Simulation summary

Within MACE-MPA-0 (machine-learned potential), In4GeTe3 (I4/mmm, no. 139) is found to have a formation energy of -0.17 eV/atom.
Within PET-MAD-S 1.6 (machine-learned potential), Sn2Os (I4/mcm, no. 140) (+3% strain along [100], no Poisson relaxation) is found to have an energy relative to the unstrained cell of 12.03 meV/atom and a uniaxial stress, positive in tension of 6.384 GPa.
Within DFT (PBEsol), CuFeO2 (C2/m) (+2.4% biaxial strain in the (001) plane) is found to have a density of states within about 0.4 eV of the Fermi level of 0.634 states/eV per atom, a largest spin moment on one atom of 3.614 μB and a mean in-plane stress, positive in tension of 3.559 GPa. In experiments on unstrained CuFeO2 (C2/m), the ordered moment is 4.17 μB (for Fe, 4 K, neutron powder diffraction).
Within DFT (r2SCAN), Hg4SiGe3 (R3m, no. 160) (in the Sn4SiGe3 lattice) is found to have a mean distance to the nearest neighbour of 2.697 Å and a mean distance from the Hg site to its 4 nearest neighbours of 2.944 Å.